At the HSE06@PBE level, BaSrZr2O6 in Fm-3m shows a calculated E_gap of 5.20 eV.
At the HSE06 level, InAlPSb in Pmm2 (+1% biaxial strain in the (001) plane) shows a calculated E_gap of 0.75 eV.
At the PET-OMat-S (machine-learned potential) level, MoC2 in P6_222 (remark: without LO-TO splitting) shows a highest optical phonon frequency at Γ of 689 cm⁻¹.
According to MS2, ordered CaSe0.25Te0.75 in P-4m2 has a harmonic mean of the directional hole effective masses of 1.541 m₀.
At the r²SCAN level, Ag2MgHgAs2S6 in P1 (-1.5% uniaxial strain along [100]) shows a maximum first-shell bond length around sulfur of 2.883 Å and an average transverse strain of 0.502 %.
At the PBEsol level, MgLu2S4 thiospinel (started as Fd-3m) shows a V/N of 22.9 Å³ per atom. As measured, it has a volume of 23.44 Å³/atom (diffraction).
According to r²SCAN, β-LiAl in Fd-3m has a C44 of 60.71 GPa, a Voigt-Reuss-Hill Poisson ratio ν_VRH of 0.179, an isotropic aggregate V_P of 7.660 km/s, a S-wave velocity of the polycrystalline material of 4.791 km/s and an elastic Debye temperature θ_D of 622.9 K.
At the rev-vdW-DF2 level, TaNbW2Se8 in P-6m2 shows a unit-cell parameter a of 3.375 Å, a c-axis length of 25.98 Å, a theoretical density of 8.250 g/cm^3 and a mean nearest-neighbour distance of 2.574 Å.
According to PET-OMat-S (machine-learned potential), ordered Ta0.5Nb0.5B in Cc has a bulk modulus B of 269 GPa.
According to PBE, Zr2TiO6 in P-3m1 has an electron effective mass of 1.85 m₀.
According to PBEsol, rock-salt ZnO in Fm-3m has a V/N of 9.7 Å³ per atom. In the lab, ZnO (P63mc) shows a volume of 11.90 Å³/atom (293 K, diffraction).
According to SevenNet-l3i5 (machine-learned potential), ZnSnO3 in R32 has an isotropic shear modulus μ (Hill approximation) of 48.63 GPa, a VRH Young's modulus of 131.8 GPa, a C11 of 241.9 GPa, a C12 of 136.7 GPa, a C13 of 95.28 GPa and a C33 of 227.8 GPa.
At the PBEsol level, cubic BaF2 shows a lowest ω_opt(Γ) (< 0 if imaginary) of 182.8 cm⁻¹, an average ε_∞ of 2.405, a long-wavelength index of refraction (isotropic average) of 1.551 and a linear birefringence (e-ray index minus o-ray index) of 0.000. Measurements on BaF2 (Fm-3m) find an electronic permittivity of 2.16 and a refractive index of 1.47 (nominal over transparency range).
At the PBE+D3(BJ) level, monoclinic InSe in C2/m shows a V/N of 25.7 Å³ per atom.
According to PBE, SrMg2 in Cmcm has an E_form of -0.03 eV atom⁻¹. When SrMg2 (Laves phase, P63/mmc) is measured, the formation enthalpy is -21.3 kJ/mol.
According to PBEsol+SOC, HfW2TiSi8 in Amm2 has a DOS within ~0.4 eV of E_F of 0.416 states/eV per atom.
At the PBE+D3(BJ) level, LaSbTe4 in P-6m2 shows a DOS within ~0.2 eV of E_F of 0.626 states/eV per atom.
According to PBE, AgCuSn in I4/mmm has a V/N of 19.0 Å³ per atom.
According to PBE, Ta2S5 in I4/mmm has an E_form of -0.51 eV atom⁻¹.
According to HSE06, Rb4Pd3Ni3S8 in C2 (+1% biaxial strain in the (001) plane) has a calculated E_gap of 2.30 eV.
At the PBE level, Mo6SiAs in Pm-3 shows an E_form of -0.17 eV atom⁻¹.
At the PBE level, Ti2PtPdSi2 in Pmn21 (+2.4% uniaxial strain along [001], other dimensions held) shows an E_strained − E_unstrained of 8.109 meV atom⁻¹ and a uniaxial tensile stress (negative in compression) of 7.211 GPa.
At the PBE level, rock-salt SnS (+2% biaxial strain in the (001) plane) shows an E_strained − E_unstrained of 7.971 meV atom⁻¹ and a direction-averaged in-plane stress σ_ip (positive for tension) of 2.512 GPa.
According to PBE, Sc4RuNi6Al6 in Im-3m has a unit-cell parameter a of 7.972 Å.